At the rev-vdW-DF2 level, Mg3Hf2TiIr3Al3 (space group Imm2) (+1.5% (001) biaxial strain) shows a calculated energy gap of 0.87 eV.

At the hybrid DFT (HSE06) level, RbNa2SbO4 (space group I-42m) (+3% (001) biaxial strain) shows a calculated energy gap of 4.34 eV.

At the hybrid DFT (HSE06) level, HfSnS2Te2 (space group P3m1) shows a calculated energy gap of 0.00 eV.

At the RS-DDH level, Na2LiTlI4 (space group Cmmm) (+1% (010) biaxial strain) shows a calculated energy gap of 4.31 eV.

At the PBEsol+U level, Mg2Zn3Se4Te (space group R3m) shows a calculated energy gap of 0.52 eV.

According to HSE06+D3(BJ), SnPtS2Te2 (space group P2/m) (-1.2% uniaxial strain along [100]) (remark: doubtful: the gap is so narrow that the bands may be crossed or inverted) has a calculated energy gap of 0.10 eV.

At the DFT (LDA) level, Tl2BaSn2Te4 (space group C2/m) shows a calculated energy gap of 0.37 eV.

At the DFT (r2SCAN) level, NbPd2 (space group Immm) (-1% (100) biaxial strain) shows a calculated energy gap of 0.00 eV.

In experiments on unstrained LaH2 (Fm-3m), the band gap is 0 eV (metallic, no gap). At the r²SCAN+D4 level, fluorite-type LaH2 (+1% (110) biaxial strain) shows a calculated energy gap of 0.00 eV.

At the DFT-PBEsol level, Ga2Al2As3Sb (space group R3m) shows a calculated energy gap of 0.00 eV.

According to WC, CdZn5S4Se2 (space group P3m1) (at 1 GPa) has a calculated energy gap of 1.35 eV.

At the hybrid DFT (HSE06) level, Cd2HgZn2S5 (space group R3m) shows a calculated energy gap of 1.69 eV.